Simulation summary

r2SCAN+rVV10 run on tetragonal Hf3 Ir2 Mn1 [#123], (110) surface, 4.6 Å film finished: largest single-site spin moment (m_max) = 3.531 Bohr magnetons
HSE06 run on monoclinic Mn1 Se4 Ti1 [#12], nanosheet, 1 layer finished: largest single-site spin moment (m_max) = 3.715 Bohr magnetons
PBEsol run on cubic zinc oxide [#216], platinum replacing zinc, 1 in 16 finished: largest single-site spin moment (m_max) = 1.206 Bohr magnetons
HISS run on orthorhombic Ca1 N4 Sr2 W1 [#31], neutral nitrogen vacancy defect (site 1 of 3), 32-atom cell (remark: doubtful: the result may have an error that comes from the set-up or the analysis) finished: largest single-site spin moment (m_max) = 0.033 Bohr magnetons
HSE06 run on orthorhombic Ba1 Ni1 O5 Y2 [#71] (remark: not the ground state) finished: largest single-site spin moment (m_max) = 1.695 Bohr magnetons
HSE06 run on tetragonal Cu2 Lu1 O4 [#88] finished: largest single-site spin moment (m_max) = 0.644 Bohr magnetons
MS2 run on Pt1 Se4 V1, nanosheet finished: largest single-site spin moment (m_max) = 1.245 Bohr magnetons
v2-sregTM run on monoclinic Be1 Cl3 Rb1 [#12], neutral hydrogen interstitial defect, 30-atom cell (remark: doubtful: differences from other cells or methods may come from unequal k-meshes, smearings or other settings) finished: largest single-site spin moment (m_max) = 0.351 Bohr magnetons
TASK run on triclinic O7 P2 V1 [#1] finished: largest single-site spin moment (m_max) = 1.138 Bohr magnetons
r2SCAN+rVV10 run on monoclinic CoCNO₂H₅Cl₂ [#15] finished: largest single-site spin moment (m_max) = 2.603 Bohr magnetons
optB88-vdW run on orthorhombic Br1 Cs2 F2 I3 Ru1 [#42] finished: largest single-site spin moment (m_max) = 1.486 Bohr magnetons
HSE06 run on trigonal Mn2 O6 Ti1 [#162], (101̄0) surface, 16.5 Å film (remark: not the ground state) finished: largest single-site spin moment (m_max) = 2.701 Bohr magnetons
HSE06 run on tetragonal gadolinium niobate, (101) surface, 4.7 Å film finished: largest single-site spin moment (m_max) = 6.893 Bohr magnetons
DD-RSH-CAM run on monoclinic Hf1 O6 Pt1 Sr2 [#12], neutral strontium vacancy defect, 30-atom cell finished: largest single-site spin moment (m_max) = 0.275 Bohr magnetons
r2SCAN+rVV10 run on monoclinic Mn1 O2 S2 Sr2 Zn1 [#8] finished: largest single-site spin moment (m_max) = 3.886 Bohr magnetons
r2SCAN run on triclinic As2 Cu1 Fe2 H2 O10 [#2] (remark: not the ground state) finished: largest single-site spin moment (m_max) = 4.034 Bohr magnetons
HSE06 run on scheelite-type gadolinium vanadate, (001) surface, 5.6 Å film finished: largest single-site spin moment (m_max) = 6.845 Bohr magnetons
r2SCAN+rVV10 run on Ra2YOsO6 [I4/mmm] (remark: not the ground state) finished: largest single-site spin moment (m_max) = 1.602 Bohr magnetons
PBEsol run on orthorhombic Al2 Ce1 Pd2 [#67], silver replacing palladium (4-fold site), 1 in 12 finished: largest single-site spin moment (m_max) = 0.447 Bohr magnetons, electronic density of states near the Fermi level (within about 0.4 eV) = 2.075 states/eV per atom, spin polarisation of the electronic states near the Fermi level = 38.03 %
PBEsol run on tetragonal F1 Fe1 O3 Sr2 [#107] finished: largest single-site spin moment (m_max) = 3.341 Bohr magnetons
MGGAC run on orthorhombic Al1 Cr1 [#62] (remark: doubtful) finished: largest single-site spin moment (m_max) = 2.676 Bohr magnetons
PBEsol run on wolframite-type nickel tungstate (remark: not the ground state) finished: largest single-site spin moment (m_max) = 1.499 Bohr magnetons; vs experiment: ordered moment 2.25 μB (for Ni, by neutron diffraction, on a single crystal)
PBEsol run on rhombohedral Co5 Ni1 Pd2 [#160], copper replacing cobalt (site 4 of 5), 20% Cu finished: largest single-site spin moment (m_max) = 1.771 Bohr magnetons
HSE06 run on trigonal Ba3 Hf1 Mn1 O9 Ti1 [#156] finished: largest single-site spin moment (m_max) = 2.925 Bohr magnetons
LDA+U run on rhombohedral C2 Cr1 O6 Rb1 [#148] finished: largest single-site spin moment (m_max) = 2.904 Bohr magnetons
r2SCAN run on triclinic Bi1 Cr1 S3 [#2] finished: largest single-site spin moment (m_max) = 2.962 Bohr magnetons
TASK run on rhombohedral Cl1 H1 Ni1 O1 [#160] finished: largest single-site spin moment (m_max) = 1.645 Bohr magnetons
HSE06 run on rhombohedral IGZO [#160], iridium replacing gallium, 1 in 4 (remark: doubtful: differences from other cells or methods may come from unequal k-meshes, smearings or other settings) finished: largest single-site spin moment (m_max) = 1.148 Bohr magnetons
r2SCAN run on NiCu2Al2, (0001) film, about 10 Å thick (on the ordered crystal's own axes), with Mg for the outermost Al (remark: doubtful) finished: largest single-site spin moment (m_max) = 0.216 Bohr magnetons
r2SCAN+rVV10 run on tavorite LiFeSO₄F [#2] finished: largest single-site spin moment (m_max) = 3.541 Bohr magnetons
PBEsol run on rhombohedral Ge1 Ni1 O3 [#148], (112̄0) surface, 7.4 Å film finished: largest single-site spin moment (m_max) = 1.568 Bohr magnetons
HSE06 run on monoclinic O6 Pb2 Ru1 Sr1 [#14] finished: largest single-site spin moment (m_max) = 1.879 Bohr magnetons